[DFT (r2SCAN)] Ge4SnSiN8 (#160): harmonic average of the effective mass of holes over crystal directions = 0.735 m₀
[DFT-PBE] HfZr2N3 (Immm), (001) surface, 4.8 Å film: E_vac − EF = 3.1 eV
[PET-OMAD-S (machine-learned potential)] magnesium silicon arsenide(010) surface (#33), 8.4 Å film: surface energy = 0.6 J/m2
[r2SCAN+D3(BJ)] MgAg2, (001)-cut slab, about 10 Å thick ({0001} on the underlying hexagonal axes), with Hg for the outermost Ag (remark: doubtful: the cells may differ in a second way, such as a distortion that only some of them made, so their differences needn't come from the stated change): density of states within about 0.2 eV of the Fermi energy = 0.321 states/eV per atom
[r2SCAN+rVV10] aluminum monoxycarbide (#187) (remark: doubtful: it includes the strain energy of another functional's geometry): ΔEf = -1.4 eV per atom
[rSCAN] cadmium iodide, gallium replacing cadmium (Ga_Cd) in a sheet, 1 in 12 (remark: doubtful: it includes the strain energy of another functional's geometry): energy of substitution = 1.2 eV
[DFT-PBEsol] AgP2 (P21/c), neutral Li interstitial, 24-atom cell, from the pure elements: E_form = 0.5 eV
[DFT (LDA)] iron monoboride(001) surface (#63), 5.9 Å film (remark: doubtful: it includes the strain energy of another functional's geometry): surface energy = 3.7 J/m2
[DFT (LDA)] zirconium trisulfide (#11), nitrogen replacing sulfur (N_S) (site 3 of 3), under +2% of biaxial strain in the (001) plane, 1 in 24: net spin magnetization integrated over the cell = 1 μB, maximum local spin moment = 0.366 μB
[r2SCAN+rVV10] WSSe (R3m), sheet, 1 layer: calculated bandgap = 1.9 eV; vs experiment: WSSe (R3m): optical gap = 1.77 eV (film, 1 layer, 295 K, micro-photoluminescence peak)
[HSE06@PBE] SnSi5(11-20) surface (#156), 6.0 Å film, hydrogen-capped: calculated minimum direct energy gap = 2.108 eV
[MACE-MPA-0 (machine-learned potential)] ZrTiCu2 (#123): atomic volume = 16 Å^3/atom
[rev-vdW-DF2] MoSeTe (#187), antimony replacing molybdenum (Sb_Mo) (next to 6 Te), 1 in 8: cell parameter a = 3.447 angstrom, unit-cell edge length c = 14.13 angstrom, avg. dopant–NN distance (6 neighbors) = 2.979 angstrom, ΔV_atom/V_atom = 4.834 %
[MACE-MPA-0 (machine-learned potential)] CoPtNi(11-20) surface (#156), 6.6 Å film: surface energy = 2.1 J/m2
[DFT-PBE] dinickel boride (#140): density of states within about 0.4 eV of the Fermi energy = 0.641 states/eV per atom
[DFT-PBEsol] Ir2Pd(100) surface (#139), 6.9 Å film (remark: doubtful: it includes the strain energy of another functional's geometry): surface energy = 2.9 J/m2
[DFT (LDA)] Re2AlB2 (#65): density of states within about 0.2 eV of the Fermi energy = 0.308 states/eV per atom
[PBE+SOC] ScRu, (110)-cut slab, about 9 Å thick, with Ti for the outermost Sc: E_vac − EF = 4.4 eV
[DFT-PBE] YSc4AlN6 (Cm) (remark: doubtful: the gap is so narrow that the bands may be inverted): effective mass of electrons = 0.26 m₀
[HSE06+D3(BJ)] InGaAs2 (#156): calculated minimum direct energy gap = 0.161 eV; vs experiment: Ga0.5In0.5As (alloy, F-43m): band gap = 0.72 eV (polycrystal, 300 K, direct, n = 5e16 to 2.5e18 cm-3, photoconductivity)
[DFT-PBEsol] Al4P3Sb(11-20) surface (#160), 4.0 Å film: valence band maximum below the vacuum level = 5.7 eV
[r2SCAN+rVV10] Mo4S3Se4Te (#156), neutral sulfur vacancy (V_S) (site 1 of 3), 48-atom cell, from the pure elements (remark: doubtful: it includes the strain energy of another functional's geometry): E_form = 3.5 eV
[r2SCAN+rVV10] SnSi5C6 (#156), neutral antisite silicon on the tin sublattice (Si_Sn), 48-atom cell: calculated width of the largest electronic gap close to EF = 1.525 eV, calculated E_gap (HOMO-LUMO) = 1.525 eV
[DFT-PBE] Ta5NbC3 (#8): atomic volume = 14 Å^3/atom